DFT results

With DFT (PBEsol), we obtain for GaY3N4 in P3m1, #156 a volume of 16.0 Å³ per atom.
With PBE+U, we obtain for Gd2CO5 in Cmcm, #63 a volume of 13.0 Å³ per atom.
Calculations on gamma-indium monoselenide with PBE+D3(BJ) yield a volume of 29.3 Å³ per atom.
With DFT-LDA, we obtain for Hg6S2Se3Te in P3m1, #156 (-2% (0001) biaxial strain) a volume of 27.0 Å³ per atom.
With MACE-MPA-0+D3(BJ) (machine-learned potential), we obtain for Y2ZrO5 in C2/c, #15 a volume of 14.5 Å³ per atom.
Calculations on LiInTe2 (lithium indium telluride) in R3m, #160 (+1% (0001) biaxial strain) with DFT (PBEsol) yield a volume of 32.2 Å³ per atom.
With PET-OMat-S (machine-learned potential), we obtain for ZrTi9Ge6 in Amm2 a volume of 16.6 Å³ per atom.
Calculations on HgCdSe2 in P3m1 with DFT (PBEsol) yield a volume of 28.7 Å³ per atom.
With DFT (PBEsol), we obtain for Hf2N2S in P63/mmc (-4.5% biaxial strain in the (0001) plane) a volume of 13.1 Å³ per atom.
Calculations on Cs2AuBiBr6 in P4/mmm, #123 with DFT (PBEsol) yield a volume of 35.8 Å³ per atom.
Calculations on Ti8C5 in R-3m, #166 (+3% (0001) biaxial strain) with DFT (PBEsol) yield a volume of 12.6 Å³ per atom.
Calculations on Hf6ZrN7 in C2/m (+2.4% biaxial strain in the (001) plane) with PET-OMat-S (machine-learned potential) yield a volume of 12.1 Å³ per atom.
With DFT (PBE), we obtain for VRuO4 in Cmmm, #65 (-1% (001) biaxial strain) a volume of 10.1 Å³ per atom.
With MACE-MPA-0 (machine-learned potential), we obtain for 9R-BaGeO3 in R-3m a volume of 13.7 Å³ per atom.
With DFT (PBEsol), we obtain for YbYH2O4 in Pm, #6 a volume of 10.4 Å³ per atom.
With DFT (PBE), we obtain for CoNiO2 in R-3m, #166 a volume of 9.3 Å³ per atom.
With DFT (PBEsol), we obtain for Y2InGaS6 in P-6m2, #187 (at a pressure of 3 GPa) a volume of 22.4 Å³ per atom.
Calculations on ZrGeO4 (zirconium germanate) in I41/a, #88 with PET-MAD-S 1.6 (machine-learned potential) yield a volume of 10.5 Å³ per atom. In the lab, it shows a volume of 10.41 Å³/atom (diffraction).
With MACE-MPA-0 (machine-learned potential), we obtain for rhombohedral potassium hexafluoroarsenate in R-3, #148 a volume of 16.0 Å³ per atom. As measured, it has a volume of 14.17 Å³/atom (291 K, diffraction).
Calculations on TiVO4 in I-4m2, #119 (+1.2% (001) biaxial strain) with PET-OMat-S (machine-learned potential) yield a volume of 11.7 Å³ per atom.
Calculations on InGaN2 in P3m1 with DFT (r2SCAN) yield a volume of 13.5 Å³ per atom.
Calculations on defect chalcopyrite CdGa2S4 in I-4 with DFT (r2SCAN) yield a volume of 22.9 Å³ per atom. Measurements on it find a volume of 22.37 Å³/atom (diffraction).
Calculations on HfTiSi2O8 in Immm, #71 with PET-OMAD-S (machine-learned potential) yield a volume of 9.6 Å³ per atom.
With DFT (r2SCAN), we obtain for Hf2GeO6 in Immm, #71 a volume of 10.1 Å³ per atom.
With rev-vdW-DF2, we obtain for half-Heusler YAuSn in F-43m, #216 a volume of 25.3 Å³ per atom. Experiment gives YAuSn (P63mc) a volume of 22.87 Å³/atom (diffraction).
Calculations on GaAl4Sb5 in R3m, #160 (+0.75% (0001) biaxial strain) with PET-OMAD-S (machine-learned potential) yield a volume of 29.4 Å³ per atom.
With DFT (PBE), we obtain for cubic PbTiO3 in Pm-3m (started as Pmmm) a volume of 12.5 Å³ per atom. In the lab, PbTiO3 (P4mm) shows a volume of 12.67 Å³/atom (158 K, diffraction).
Calculations on Ti2PtNiSi2 in Pmn21, #31 (+1.5% (010) biaxial strain) with BLYP yield a volume of 15.1 Å³ per atom.
With PET-MAD-S 1.6 (machine-learned potential), we obtain for Ga2AlN3 in P3m1, #156 (+2% (0001) biaxial strain) a volume of 11.4 Å³ per atom.
With TPSS, we obtain for HgZnSeTe in R3m, #160 a volume of 29.5 Å³ per atom.
With PET-OMat-S (machine-learned potential), we obtain for In5N2Sb3 in I-4m2, #119 (-0.8% (001) biaxial strain) a volume of 26.7 Å³ per atom.
Calculations on As4S4TeSe in Imm2 (+3% uniaxial strain along [100]) with PET-MAD-S 1.6+D3(BJ) (machine-learned potential) yield a volume of 28.9 Å³ per atom.